{"formula": "SrLuCu2Sb2", "sg": "P-3m1", "xc": "r2SCAN", "average volume per atom [Å^3/atom]": 23.4}
{"formula": "Ba3Ag2", "sg": "P-6m2", "xc": "r2SCAN", "average volume per atom [Å^3/atom]": 48.2}
{"formula": "Ta2VB4C", "sg": "R-3m", "xc": "r2SCAN", "average volume per atom [Å^3/atom]": 9.1}
{"formula": "Na3Ti2TcO9", "sg": "P21/c", "xc": "r2SCAN", "average volume per atom [Å^3/atom]": 10.9}
{"formula": "AgRh(CO3)2", "sg": "P-3c1", "xc": "r²SCAN+D4", "average volume per atom [Å^3/atom]": 11.4}
{"formula": "Ba2HgP2", "sg": "P4/mbm", "xc": "r2SCAN", "average volume per atom [Å^3/atom]": 29.9}
{"formula": "MoTc3Al2B4", "sg": "Amm2", "xc": "r2SCAN", "average volume per atom [Å^3/atom]": 10.4}
{"formula": "LaSiH", "sg": "Cmcm", "xc": "r2SCAN", "average volume per atom [Å^3/atom]": 18.2}
{"formula": "CaTe2", "sg": "Pa-3", "xc": "r²SCAN+rVV10", "average volume per atom [Å^3/atom]": 35.5}
{"formula": "LuSeBr", "sg": "Pmmn", "xc": "HSE06+D3", "average volume per atom [Å^3/atom]": 28.1}
{"formula": "beta-tin(II) tungstate", "xc": "r²SCAN+rVV10", "average volume per atom [Å^3/atom]": 15.7, "measured": "SnWO4 (Pnna): volume = 13.65 Å³/atom (diffraction)"}
{"formula": "Hg3ZrSe2Br6", "sg": "C2/c", "xc": "r²SCAN+rVV10", "average volume per atom [Å^3/atom]": 29.9, "measured": "Hg3ZrSe2Br6 (P21/c): volume = 29.88 Å³/atom (diffraction)"}
{"formula": "NaWO3(OH)·H2O", "sg": "P21", "xc": "r²SCAN+rVV10", "average volume per atom [Å^3/atom]": 10.1}
{"formula": "ZrB6", "sg": "Pm-3m", "xc": "r2SCAN", "average volume per atom [Å^3/atom]": 9.6}
{"formula": "bismuth sulphide", "sg": "P63mc", "xc": "r²SCAN+D4", "average volume per atom [Å^3/atom]": 26.4, "measured": "Bi2S3 (Pnma): volume = 25.11 Å³/atom (diffraction)"}
{"formula": "Ba2HgAs2", "sg": "Pmma", "xc": "r²SCAN+rVV10", "average volume per atom [Å^3/atom]": 32.7}